Bi<sub>2</sub>O<sub>2</sub>Te [I4/mmm, tetragonal] was studied in CHGNet 0.3.0 (machine-learned potential), where its average volume per atom equals 21.0 Å^3/atom.

TiBiFe2O6 [R3] (+1.5% biaxial strain in the (0001) plane) was studied in SevenNet-l3i5 (machine-learned potential), where its average volume per atom equals 12.4 Å^3/atom.

Al<sub>3</sub>Ga<sub>2</sub>P<sub>3</sub>As<sub>2</sub> [Imm2, orthorhombic] was studied in PET-MAD-S 1.6 (machine-learned potential), where its average volume per atom equals 21.4 Å^3/atom.

Within PET-OMat-S+D3(BJ) (machine-learned potential), ordered MoSe<sub>1.75</sub>Te<sub>0.25</sub> [Cm, monoclinic] (uniaxially strained by +2% along [001]) is found to have an average volume per atom of 20.6 Å^3/atom.

Within DFT-PBEsol, the cobalt vanadium oxide CoVO<sub>4</sub> [Cmmm, orthorhombic] ((010)-plane biaxial strain: +1%) is found to have an average volume per atom of 9.1 Å^3/atom.

ZnAl<sub>2</sub>O<sub>4</sub> spinel [Fd-3m, cubic] was studied in rigid-ion Morse (force field), where its average volume per atom equals 9.3 Å^3/atom. In the lab, ZnAl2O4 (Fd-3m) shows a volume of 9.46 Å³/atom (diffraction).

the barium strontium tantalum oxide BaSrTa<sub>2</sub>O<sub>6</sub> [Amm2, orthorhombic] (uniaxially strained by +2.4% along [100]) was studied in PET-MAD-S 1.6 (machine-learned potential), where its average volume per atom equals 13.5 Å^3/atom.

ordered In<sub>0.5</sub>Al<sub>0.5</sub>Sb [Cm, monoclinic] (uniaxially strained by -1% along [001]) was studied in MACE-MPA-0 (machine-learned potential), where its average volume per atom equals 32.7 Å^3/atom.

the cadmium scandium sulfide CdSc<sub>2</sub>S<sub>4</sub> [I-4, tetragonal] was studied in DFT-PBE, where its average volume per atom equals 27.5 Å^3/atom.

CoPtGeSi [Pmc2<sub>1</sub>, orthorhombic] (uniaxially strained by -4.5% along [100]) was studied in DFT-PBE, where its average volume per atom equals 14.2 Å^3/atom.

Within DFT-PBEsol, K2Ge2Cl3Br3 [P-4m2] is found to have an average volume per atom of 29.6 Å^3/atom.

In<sub>6</sub>PNAs<sub>4</sub> [Pmm2, orthorhombic] ((001)-plane biaxial strain: -1.2%) was studied in DFT-PBE, where its average volume per atom equals 26.4 Å^3/atom.

the magnesium manganese telluride Mg<sub>3</sub>MnTe<sub>4</sub> [P-4m2, tetragonal] was studied in MACE-MPA-0 (machine-learned potential), where its average volume per atom equals 34.1 Å^3/atom.

Within MACE-MPA-0 (machine-learned potential), Mg10GeBi [C2] is found to have an average volume per atom of 22.9 Å^3/atom.

Within DFT-r2SCAN, the mercury telluride HgTe [P6<sub>3</sub>mc, hexagonal] is found to have an average volume per atom of 35.6 Å^3/atom. Experiment gives HgTe (F-43m) a volume of 33.70 Å³/atom (diffraction).

Within DFT (LDA), the W-Mo compound WMo<sub>2</sub> [P-3m1, trigonal] ((0001)-plane biaxial strain: +0.5%) is found to have an average volume per atom of 15.2 Å^3/atom.

Within PBE+D3(BJ), Sc2Cl3Br3 [R3] is found to have an average volume per atom of 28.0 Å^3/atom.

Sn<sub>2</sub>GeC [Pmm2, orthorhombic] was studied in DFT-PBEsol, where its average volume per atom equals 21.1 Å^3/atom.

W2Sn2S5Te3 [P3m1] (-0.5% biaxial strain in the (0001) plane) was studied in r2SCAN+D3(BJ), where its average volume per atom equals 22.6 Å^3/atom.

GeSi<sub>2</sub>Sb<sub>4</sub> [P2<sub>1</sub>/m, monoclinic] was studied in DFT-PBE, where its average volume per atom equals 33.8 Å^3/atom.

Within DFT-PBE, the nickel platinum silicide NiPt<sub>3</sub>Si<sub>4</sub> [Pm, monoclinic] ((001)-plane biaxial strain: +1.2%) is found to have an average volume per atom of 14.8 Å^3/atom.

Within DFT-PBEsol, C15 HfNi2 [Fd-3m] is found to have an average volume per atom of 13.3 Å^3/atom. In the lab, it shows a volume of 13.72 Å³/atom (diffraction).

Within MACE-MPA-0+D3(BJ) (machine-learned potential), CdHgBr2I2 [P-4m2] (+3% biaxial strain in the (001) plane) is found to have an average volume per atom of 37.4 Å^3/atom.

Within SCAN, B2 CoSi is found to have an average volume per atom of 10.4 Å^3/atom.